DFT results

With SevenNet-l3i5+D3(BJ) (machine-learned potential), we obtain for Sn3S5Se (P3m1) a lowest optical phonon at the zone centre (negative if imaginary) of 22.69 cm⁻¹. Calculations on gamma-brass Cu5Zn8 (-0.5% biaxial strain in the (001) plane) with PBE yield a density of 8.010 g/cm³, a mean distance to the nearest neighbour of 2.541 Å, a shortest distance from Cu to its first shell of neighbours of 2.528 Å, a longest distance from Cu to its first shell of neighbours of 2.840 Å and a strain normal to the (001) plane of 0.445 %. With PBEsol, we obtain for ordered Hg0.5Zn0.5Se (P3m1) a formation energy of -0.40 eV/atom. Calculations on YScIn2N4 (Fmmm) with PBE yield a formation energy of -0.72 eV/atom. Calculations on WTa3Si4 (Pmm2) with PBE yield a density of 11.01 g/cm³, a mean distance to the nearest neighbour of 2.606 Å, a lattice constant a of 3.160 Å, a lattice constant b of 7.792 Å, a lattice constant c of 5.138 Å and a mean distance from the Ta site to its 12 nearest neighbours of 2.855 Å. With MACE-MPA-0+D3(BJ) (machine-learned potential), we obtain for Sb2SSeTe (R3m) (-0.75% biaxial strain in the (0001) plane) a volume of 26.5 Å³/atom. With PBEsol, we obtain for Mg4SnSiO8 (F-43m) a lattice constant a of 8.355 Å, a density of 4.236 g/cm³ and a mean distance to the nearest neighbour of 1.873 Å. With r2SCAN+D3(BJ)-ATM, we obtain for ordered Ge1.5Si1.5N4 (Cc) an electron effective mass of 0.37 m_e. Calculations on InAl5N6 (Cm) with PBEsol yield an electron effective mass of 0.28 m_e. Calculations on Ca3CrNiO6 (C2/c) with PBE+U yield a lattice constant a of 8.948 Å, a lattice constant b of 9.183 Å, a lattice constant c of 6.264 Å and a β of the conventional cell of 93.80 °. Calculations on Hf3ZrSi4S4 (I4mm) (+1.6% biaxial strain in the (100) plane) with r2SCAN yield a mean in-plane stress, positive in tension of 3.993 GPa. With PBE+D3(BJ), we obtain for ordered PtS0.5Se1.5 (P3m1) a formation energy of -0.38 eV/atom. Calculations on 2H-molybdenum(IV) telluride (P6_3/mmc) (-1% uniaxial strain along [11-20]) with rev-vdW-DF2 yield a volume of 25.2 Å³/atom. When unstrained MoTe2 (P63/mmc) is measured, the volume is 24.96 Å³/atom (diffraction). With PET-OMat-S (machine-learned potential), we obtain for Ga3Al3As5P (P3m1) an elastic constant C44 of 35.95 GPa, a Poisson's ratio (Hill average) of 0.242, a Vickers hardness (empirical estimate) of 6.121 GPa, a longitudinal speed of sound in a polycrystal of 5.355 km/s, a transverse speed of sound in a polycrystal of 3.124 km/s and an elastic Debye temperature of 361.8 K. Calculations on Zr4V4W3Re (C2/m) (+1% uniaxial strain along [100]) with PET-OMat-S (machine-learned potential) yield an energy relative to the unstrained cell of 0.566 meV/atom and a uniaxial stress, positive in tension of 1.048 GPa. With PBE, we obtain for Ta3Nb3Ru2C4 (P-3m1) (-1% uniaxial strain along [1-100]) a density of states within about 0.4 eV of the Fermi level of 0.560 states/eV per atom, an energy relative to the unstrained cell of 1.478 meV/atom and a uniaxial stress, positive in tension of -3.502 GPa.